Calculated properties

- Ti2Zn4O (titanium zinc oxide) (space group #164): HSE06 calculated Eg 0.00 eV
- CaAs (calcium arsenide) (space group #189): r2SCAN+rVV10 crystallographic density Dx 3.67 g/cm3, decomposition energy (negative if stable) -35 meV/atom, cohesive energy (E_coh) 3.93 eV atom⁻¹
- InF (indium fluoride) (space group #129): r2SCAN+rVV10 crystallographic density Dx 6.03 g/cm3, cohesive energy (E_coh) 3.64 eV atom⁻¹, N(EF) 0.076 per eV per atom
- ZrOs (space group Pm-3m): r²SCAN modulus of rigidity 110 GPa, E 283 GPa
- Ag2BiTeI3 (space group Pm): r2SCAN+rVV10 atomic volume 34.8 Å³ per atom
- FeGaF6 (iron gallium fluoride) (space group #148): r²SCAN crystallographic density Dx 4.12 g/cm3, decomposition energy (negative if stable) 13 meV/atom, cohesive energy (E_coh) 4.35 eV atom⁻¹
- Hf-Au compound HfAu2 (space group #139): r²SCAN net spin moment 0.06 μB per atom
- PbV3O6(PO4) (space group Pna21): r2SCAN+U calculated minimum direct band gap 1.04 eV
- SrCu2O4 (strontium copper oxide) (space group #69), spin-restricted: r²SCAN modulus of rigidity 34 GPa, E 89 GPa
- Tl2CuBeF6 (thallium copper beryllium fluoride) (space group #15): r²SCAN ΔHf -2.39 eV atom⁻¹
- L21 MgNi2Sn: PBEsol atomic volume 14.1 Å³ per atom [experiment: volume 14.17 Å³/atom (diffraction)]
- Hf-Mn-Ir compound Hf2MnIr (space group #123), element: H: r²SCAN calculated electronic band gap with the voids filled by H atoms 0.00 eV
- MnFeIr4 (space group P4/mmm): r²SCAN max. atomic moment 3.36 Bohr magnetons, volume magnetization μ0M 0.00 T, absolute spin polarisation at the Fermi level 0.0 %, FM stabilisation energy against the most favourable competing order -167 meV per magnetic atom
- Cu2Be3Se4 (copper beryllium selenide) (space group #5): r²SCAN ΔHf -0.57 eV atom⁻¹
- La2FeO2S2 (space group #49), double counting: following, kelvin: 600: PBEsol+DMFT at 600 K, paramagnetic paramagnetic bandgap Eg calculated with DMFT 1.1 eV, largest dynamically screened local magnetic moment along a single axis in the paramagnetic phase (DMFT) 3.7 Bohr magnetons, largest single-axis instantaneous local moment from dynamical mean-field theory 3.73 Bohr magnetons
- ScNi5 (space group F-43m): r²SCAN atomic volume 12.2 Å³ per atom [experiment: ScNi5 (P6/mmm): volume 12.34 Å³/atom (diffraction)]
- EuYBeF7 (space group R3): r²SCAN crystallographic density Dx 4.85 g/cm3, decomposition energy (negative if stable) 175 meV/atom, cohesive energy (E_coh) 5.55 eV atom⁻¹
- KBaAs (space group P63/mmc): DD-RSH-CAM with spin-orbit coupling calculated Eg 1.27 eV
- chalcopyrite CuInSe2 (space group I-42d): r²SCAN modulus of rigidity 23 GPa, E 62 GPa [experiment: shear modulus 21.81 GPa (polycrystal, 295 K, from pulse-echo speeds of sound), Young's modulus 68.8 GPa (chalcopyrite, ultrasound)]
- La2PdPtGe6 (lanthanum palladium platinum germanide) (space group #99): linear response in PBEsol total EPC strength 0.32
- N3S4Br (space group #11): HSE06 calculated minimum direct band gap 2.05 eV
- Ac3Pt4Si (actinium platinum silicide) (space group #174): r²SCAN net spin moment 0.00 μB per atom
- Ca2Be2AsP3 (space group #6): HSE06 calculated Eg 0.14 eV
- IrSbTe (space group #198): PBE ΔHf -0.39 eV atom⁻¹
- NaMn3O6 (space group P1): r²SCAN crystallographic density Dx 4.29 g/cm3, cohesive energy (E_coh) 4.81 eV atom⁻¹
- NaCaP (sodium calcium phosphide) (space group #189): r2SCANh net spin moment 0.00 μB per atom
- La2IrAu (space group P21/m): r²SCAN ΔHf -0.89 eV atom⁻¹
- Mg-Tl-Bi compound MgTlBi (space group #129): r2SCAN+rVV10 calculated Eg 0.17 eV
- LiSnS2 (space group R-3m): r²SCAN net spin moment 0.00 μB per atom
- RbZnAlF6 (rubidium zinc aluminum fluoride) (space group #74): r²SCAN calculated Eg 5.62 eV
- Sr5SnBr6 (strontium tin bromide) (space group #12): r²SCAN electronic part of the relative permittivity at the r²SCAN level 4.19
- CuFe2O2Cl4 (space group #84): r2SCAN+rVV10 atomic volume 21.5 Å³ per atom